Computed values

| crystal | space group | system | method | remark | result | observed |
|---|---|---|---|---|---|---|
| tetragonal YZrN2 | P4/mmm | - | DFT-PBEsol | - | cell volume per atom 12.9 Å^3/atom | - |
| rhombohedral LuTlS2(11-20) surface | R-3m | slab thickness = 3.9 Å | DFT-PBEsol | - | ionisation energy 5.61 eV | - |
| tetragonal Ca2CoC | I-42d | Ti-for-Ca substitution, sublattice concentration 1/12 | DFT-r2SCAN | - | N(E) within ~0.4 eV of EF 0.600 states/eV per atom | - |
| monoclinic Ag2Zn2TeO6(0 1 0) surface | C2/m | slab thickness = 9.2 Å | DFT-PBEsol | - | conduction band minimum below the vacuum level 4.41 eV | - |
| HfZrTaS6 | - | P substituting for S (next to 1 Hf and 2 Zr) in a sheet, 1 in 18 | PET-OMat-S (machine-learned potential) | - | substitution energy 1.87 eV | - |
| orthorhombic Hf2TaMoSi2 | Pmn2_1 | - | DFT-HSE06 | doubtful: it includes the strain energy of another functional's geometry | formation enthalpy -0.83 eV/atom | - |
| monoclinic Si4Ge3Sn | C2 | Pb-for-Sn substitution, sublattice concentration 1/6 | DFT-PBEsol | - | calculated occupied-unoccupied gap 0.000 eV | - |
| cristobalite-type GeO2 | P4_12_12 | P-for-O substitution, sublattice concentration 1/16 | DFT-HSE06 | - | calculated largest energy gap near the Fermi level 2.729 eV; calculated occupied-unoccupied gap 2.729 eV; net magnetic moment of the simulation cell (spin only) 1 μB; maximum spin magnetic moment on a single atom 0.489 μB | undoped GeO2 (rutile, P42/mnm): band gap 4.68 eV (10 K, optical absorption) |
| monoclinic Sc8P3S4 | C2/m | neutral Sc vacancy (next to 3 P and 3 S), 30 atoms per supercell, pure elements as reference | DFT-HSE06 | doubtful: it includes the strain energy of another functional's geometry | E_f 3.00 eV | - |
| orthorhombic Au3Cu5 | Cmmm | - | GAM | - | N(E) within ~0.4 eV of EF 0.282 states/eV per atom | - |
| ZrIrRhIn | I-4m2 | neutral Ir vacancy, 32-atom cell | DFT-PBEsol | - | N(E) within ~0.4 eV of EF 0.366 states/eV per atom | - |
| Co2AgAl | P-6m2 | (11-20) surface, 6.7 Å film | r2SCAN+rVV10 | - | work function φ 4.42 eV | - |